orthorhombic Pd6Sc3InLuY (Imm2)
functional: HSE06
V/N: 18.9 Å³ per atom

orthorhombic WNb2SiGe (Pmc2_1)
functional: HISS+SOC
V/N: 15.4 Å³ per atom

monoclinic Sn4CaO9 (C2)
functional: rigid-ion Morse (force field)
remark: doubtful: it relaxed to a cell whose proportions differ from the given one's by over 8%
V/N: 16.0 Å³ per atom

hexagonal ZnCu3 (P6_3/mmc)
functional: PET-MAD-S 1.6 (machine-learned potential)
V/N: 11.9 Å³ per atom

cubic NbB (Fm-3m)
functional: MS-PBEl
V/N: 12.2 Å³ per atom
observed: NbB (Cmcm): volume 11.39 Å³/atom (diffraction)

orthorhombic La3PAs2 (Immm)
functional: r2SCAN
V/N: 29.1 Å³ per atom

Zr6C3N (C2)
functional: PET-OMat-S (machine-learned potential)
V/N: 15.5 Å³ per atom

rhombohedral W4Fe6V6Zr7Hf (R3m)
functional: r2SCAN
V/N: 16.3 Å³ per atom

Rb4STe (R-3m)
functional: WC
V/N: 43.9 Å³ per atom

monoclinic Mg2SeS5 (C2/c)
functional: PET-OMat-S (machine-learned potential)
V/N: 21.3 Å³ per atom

antiperovskite Sr3GeO (Pnma)
functional: MACE-MPA-0 (machine-learned potential)
V/N: 25.9 Å³ per atom
observed: volume 25.73 Å³/atom (diffraction)

orthorhombic W2Si3C5 (Imm2)
functional: MACE-MPA-0 (machine-learned potential)
V/N: 11.6 Å³ per atom

rhombohedral Pt3CoSe8 (R-3m)
functional: r2SCAN+rVV10
V/N: 21.3 Å³ per atom

rhombohedral Au2PdMg4 (R-3m)
functional: r2SCAN+SOC
V/N: 18.5 Å³ per atom

Y2IrCoZn (Imm2)
functional: r2SCAN
V/N: 19.1 Å³ per atom

tetragonal Ga2NiRh3 (P4/mmm)
functional: r2SCAN+rVV10
V/N: 13.0 Å³ per atom